- monoclinic Lu2BiAsO8 (space group #5), (001) biaxial strain, ε = +1.2%: DFT-r2SCAN (remark: doubtful: the cells may differ in a second way, such as a distortion that only some of them made, so their differences needn't come from the stated change) strain energy 1.066 meV/atom, average in-plane stress (σ_xx + σ_yy)/2 (tensile > 0) 1.466 GPa
- tetragonal WRuCu2 (space group #139): MACE-MPA-0 (machine-learned potential) lowest zone-center optical phonon frequency (negative if imaginary) 117.9 1/cm
- tetragonal CaPtGaAl2 (space group #107): DFT-PBEsol volume per atom 19 Å³ per atom
- tetragonal Ag2HgGeTe4 (space group #82): DFT (LDA) volume per atom 30 Å³ per atom
- tetragonal Ti2RuZn (space group #123): DFT-r2SCAN a 3.088 Å, unit-cell edge length c 6.217 Å, ρ_calc 7.342 g cm⁻³, mean nearest-neighbour distance 2.666 Å
- KRb2YI6 (space group R-3): DFT-HSE06 volume per atom 50 Å³ per atom
- NaCl-type NaBr: PET-OMAD-S+D3(BJ) (machine-learned potential) volume per atom 25 Å³ per atom; vs experiment: volume = 26.65 Å³/atom (305 K, diffraction)
- trigonal Mg6Pd2Al (space group #164): DFT-PBEsol B_0 64 GPa
- cubic NbV2 (space group #227): DFT-r2SCAN a 7.126 Å, ρ_calc 7.150 g cm⁻³, mean nearest-neighbour distance 2.664 Å, mean interatomic distance between vanadium and its 6 nearest neighbouring atoms 2.520 Å
- trigonal InAl3P3Bi (space group #156), at 3 gigapascals: PET-MAD-S 1.6 (machine-learned potential) volume per atom 23 Å³ per atom
- CsAlSeS (space group Ama2): DFT-r2SCAN ρ_calc 3.080 g cm⁻³, mean nearest-neighbour distance 2.630 Å, a 5.950 Å, b 12.79 Å, unit-cell edge length c 7.674 Å, mean interatomic distance between sulfur and its 2 nearest neighbouring atoms 2.256 Å
- tetragonal TiV2Sb (space group #131): r2SCAN+D3(BJ) electronic DOS in a window of about ±0.2 eV centered on the Fermi energy 1.147 states/eV per atom
- orthorhombic Na2CuAs (space group #63), -2% [001] uniaxial strain: DFT-PBEsol lowest zone-center optical phonon frequency (negative if imaginary) 91.70 1/cm
- MgTiRhAl (space group F-43m): RPA@r2SCAN ΔE_f -0.6 eV per atom
- monoclinic MgCd2SeSTe (space group #8), (001) biaxial strain, ε = +1%: DFT-HSE06 volume per atom 29 Å³ per atom
- trigonal B4N2PAs (space group #156): PET-OMat-S (machine-learned potential) G_VRH 137.0 GPa, polycrystalline Young's modulus (Hill) 332.7 GPa, elastic stiffness constant C11 336.3 GPa, elastic stiffness constant C12 110.0 GPa, elastic stiffness constant C13 80.66 GPa, elastic stiffness constant C33 562.3 GPa